Crystal & Symmetry & System & Theory & Remark & Result & experiment \\
\hline
bismuth oxyselenide & I4/mmm & - & WC & - & computed widest gap near the Fermi level 0.435 eV; computed gap between filled and empty levels 0.435 eV & - \\
Al3 Ga2 In1 N6 & P1 & - & r2SCAN+rVV10 & - & computed widest gap near the Fermi level 2.646 eV; computed gap between filled and empty levels 2.646 eV & - \\
Cs2LiInCl4 & P4mm & S substituting for Cl (next to 1 Li), 1 in 16 & r2SCAN0 & doubtful & computed widest gap near the Fermi level 2.775 eV & - \\
Ga1 N3 Sc1 Y1 & P3m1 & - & hybrid DFT (HSE06) & - & computed widest gap near the Fermi level 1.879 eV; computed gap between filled and empty levels 1.879 eV & - \\
Ge1 Mg1 O6 Sc2 & P21/c & - & hybrid DFT (HSE06) & - & computed widest gap near the Fermi level 6.312 eV; computed gap between filled and empty levels 6.312 eV & - \\
Au3 Nb1 S1 Se3 & R3m & - & RPBE & - & computed widest gap near the Fermi level 0.509 eV; computed gap between filled and empty levels 0.509 eV & - \\
orthorhombic germanium monosulfide & Pnma & iodine substituting for sulfur (I_S), site fraction 1/16 & DFT-LDA & - & computed widest gap near the Fermi level 0.887 eV; computed gap between filled and empty levels 0.000 eV & undoped GeS (orthorhombic, Pnma): band gap = 1.65 eV (direct) \\
titanium orthosilicate & P2 & - & r2SCAN0 & - & computed widest gap near the Fermi level 6.705 eV; computed gap between filled and empty levels 6.705 eV & - \\
tantalum pentoxide & C2/m & nitrogen substituting for oxygen (N_O) (site 1 of 3), 5% N substitution & PBE0@PBE & doubtful & computed widest gap near the Fermi level 2.598 eV & undoped Ta2O5 (phase not stated): band gap = 4.2 eV (300 K) \\
In3GaP4 & Amm2 & under +2.25% of biaxial strain in the (001) plane & HSE06@PBE & - & computed widest gap near the Fermi level 1.081 eV; computed gap between filled and empty levels 1.081 eV & In0.75Ga0.25P (P63mc): band gap = 1.6 eV (nanostructure, 10 K, photoluminescence assigned to band-to-band emission) \\
Ge1 N4 Si2 & Pm & neutral germanium monovacancy (V_Ge) (site 2 of 2), 28-atom host supercell & hybrid DFT (HSE06) & - & computed widest gap near the Fermi level 2.897 eV; computed gap between filled and empty levels 0.043 eV; net spin moment of the cell 4 μB; largest spin moment on one atom 0.799 μB & - \\
Li1 Rb1 S1 & P4/nmm & chlorine substituting for sulfur (Cl_S), site fraction 1/8 & DFT (PBEsol) & - & computed widest gap near the Fermi level 1.060 eV; computed gap between filled and empty levels 0.000 eV & - \\
Bi1 Sb3 Te6 & - & free-standing 2D crystal & PBE+D3 & - & computed widest gap near the Fermi level 0.864 eV; computed gap between filled and empty levels 0.864 eV & - \\
Cd2MoWO8 & P2 & neutral O vacancy (site 1 of 4), 24-atom cell & HSE06@PBE & - & computed widest gap near the Fermi level 2.255 eV; computed gap between filled and empty levels 1.756 eV & - \\
Ba3 Hf1 O9 Ti2 & Cmm2 & neutral oxygen monovacancy (V_O) (next to 1 Hf and 1 Ti), 30-atom host supercell & DFT (r2SCAN) & - & computed widest gap near the Fermi level 2.230 eV; computed gap between filled and empty levels 0.000 eV & - \\
Al1 In1 N3 Sc1 & P3m1 & - & B3LYP & - & computed widest gap near the Fermi level 3.348 eV; computed gap between filled and empty levels 3.348 eV & - \\
Al1 Ga1 In2 O6 & P-6m2 & - & HSE06@PBE & - & computed widest gap near the Fermi level 3.792 eV; computed gap between filled and empty levels 3.792 eV & - \\
calcite (calcium carbonate) & - & - & AM05 & - & computed widest gap near the Fermi level 5.080 eV; computed gap between filled and empty levels 5.080 eV & - \\
6H-silicon carbide & P63mc & - & hybrid DFT (HSE06) & - & computed widest gap near the Fermi level 2.966 eV; computed gap between filled and empty levels 2.966 eV & band gap = 3.03 eV (6H, 300 K) \\
barium zirconate & I4/mcm & neutral interstitial hydrogen atom (H_i), 30-atom host supercell & r2SCAN+rVV10 & - & computed widest gap near the Fermi level 3.757 eV; computed gap between filled and empty levels 0.000 eV & undoped BaZrO3 (perovskite, Pm-3m): band gap = 5.0 eV (powder, optical spectroscopy) \\
Al2 Ga1 N3 & Cm & - & HSE06@PBE & - & computed widest gap near the Fermi level 4.458 eV; computed gap between filled and empty levels 4.458 eV & Al2 Ga1 N3 (alloy, P63mc): band gap = 4.87 eV (film, optical transmittance and reflectance) \\
Ba1 Se1 Te1 & Cc & - & SCAN & - & computed widest gap near the Fermi level 0.603 eV; computed gap between filled and empty levels 0.603 eV & - \\
ordered PbS0.75Se0.25 & P4/mmm & nitrogen substituting for sulfur (N_S) (site 1 of 2), site fraction 1/12 & LAK & - & computed widest gap near the Fermi level 0.777 eV; computed gap between filled and empty levels 0.000 eV & - \\
Ag1 Au1 O1 & Cmme & - & DFT (PBE) & - & computed widest gap near the Fermi level 0.455 eV; computed gap between filled and empty levels 0.455 eV & - \\
ordered Cd0.5Zn0.5Te & P3m1 & neutral tellurium monovacancy (V_Te) (next to 3 Cd and 1 Zn), 36-atom host supercell & optB88-vdW & - & computed widest gap near the Fermi level 0.999 eV; computed gap between filled and empty levels 0.999 eV & - \\
Ge1 Pt2 Si1 Ti2 & P-4m2 & - & HSEsol & - & computed widest gap near the Fermi level 1.619 eV; computed gap between filled and empty levels 1.619 eV & - \\
Cd1 Mg1 S1 Se1 & Pmm2 & bromine substituting for selenium (Br_Se), site fraction 1/8 & DFT-LDA & - & computed widest gap near the Fermi level 1.499 eV; computed gap between filled and empty levels 0.000 eV & - \\
Ge4 S1 Sn1 Te4 & Cm & iodine substituting for tellurium (I_Te) (site 2 of 4), site fraction 1/12 & DFT-LDA & - & computed widest gap near the Fermi level 0.264 eV; computed gap between filled and empty levels 0.000 eV & - \\
ordered Ge0.25Si0.75O2 & P-4 & nitrogen substituting for oxygen (N_O) (next to 2 Si), site fraction 1/16 & DFT-LDA & - & computed widest gap near the Fermi level 3.788 eV; computed gap between filled and empty levels 0.431 eV & - \\
Cl6 Cs1 K1 Te1 & F-43m & - & DFT (PBE) & - & computed widest gap near the Fermi level 2.655 eV; computed gap between filled and empty levels 2.655 eV & - \\
BN & P3m1 & under +1% of biaxial strain in the (0001) plane & r2SCAN+rVV10 & - & computed widest gap near the Fermi level 4.810 eV; computed gap between filled and empty levels 4.810 eV & unstrained BN (phase not stated): band gap = 6.4 eV (300 K, indirect) \\
niobium oxyphosphate & P4/nmm & neutral oxygen monovacancy (V_O) (next to 1 Nb), 28-atom host supercell & DFT (PBE) & - & computed widest gap near the Fermi level 2.816 eV; computed gap between filled and empty levels 0.136 eV & - \\